Q: What does HISS give for tetragonal HfNbRuZn [No. 139] (+1.12% shear, axes [001] and [110])?
A: The average DOS within approximately ±0.2 eV of the Fermi level is 0.429 states/eV per atom, the E(ε) − E(0) is 0.493 meV atom⁻¹ and the τ is 0.854 GPa.

Experimentally, CsH2N (P4/nmm) has a density of 3.7 g/cm³.
Task: estimate the DFT-r2SCAN result for monoclinic CsH2N [No. 11].
Answer: lattice parameter along the a axis 5.133 Å, b-axis length 4.226 Å, unit-cell parameter c 6.717 Å, crystal density 3.453 g/cm3, mean distance to the closest neighbouring atom 1.538 Å and angle between the a and c axes of the conventional cell 100.5 degrees

When unstrained LaScO3 (Pnma) is measured, the band gap is 6.0 eV (onset of optical conductivity).
Q: What does GAM give for rhombohedral LaScO3 [No. 148] (in the LaYO3 lattice)?
A: The calculated Eg is 2.93 eV.

Q: What does DFT-PBEsol give for cubic Al5AgSe8 [No. 216]?
A: The maximum zone-centre phonon frequency ω_max of the modelled cell is 381.6 cm-1, the νH is 0.339, the longitudinal sound speed in the polycrystalline material is 4.744 km/s, the transverse wave speed cT in a polycrystalline solid is 2.343 km/s and the Debye temperature derived from elastic moduli is 281.3 K.

Q: What does HSE06+D3(BJ) give for tetragonal ordered Ti2Sn0.5Ge0.5AsTe2 [No. 121] (pressurized to 1.5 GPa)?
A: The atomic volume is 18.6 Å^3/atom.

Q: What does DFT-r2SCAN give for KRbCl2F2 [Cmcm]?
A: The maximum zone-centre phonon frequency ω_max of the modelled cell is 431.4 cm-1 and the energy relative to the composition-weighted average of RbClF and KClF in their I4/mmm forms is 6.283 meV atom⁻¹.

Q: What does DFT-r2SCAN give for orthorhombic ordered Zr0.5Ti0.5SiO4 [No. 71] (in the ZrTiGe2O8 lattice)?
A: The mean distance to the closest neighbouring atom is 1.892 Å and the average of the 6 shortest interatomic distances from the Si site is 1.876 Å.

Q: What does PET-OMAD-S (machine-learned potential) give for trigonal LiAlSe2 [No. 164] (remark: without LO-TO splitting)?
A: The maximum zone-center phonon frequency (no LO-TO splitting) is 423 cm-1.

Q: What does DFT-HSE06 give for Rb2NaNbSe4 [I-42m]?
A: The calculated Eg is 2.51 eV.

Q: What does DFT-r2SCAN give for InGa3As3P [Pm]?
A: The E_f is -0.43 eV/atom.

Task: estimate the r²SCAN+D4 result for tetragonal Sr2Ag [No. 139].
Answer: calculated Eg 0.00 eV

Task: estimate the DFT-PBEsol result for tetragonal TiPd2Sb [No. 123].
Answer: lowest zone-center optical phonon frequency (negative if imaginary) 47.65 cm-1, basal-plane ρe-ph at 300 K 33.97 micro-ohm cm, ρph(300 K) along c 19.74 micro-ohm cm, total EPC strength λ 0.300 and electronic MFP λe (T = 300 K) 6.396 nm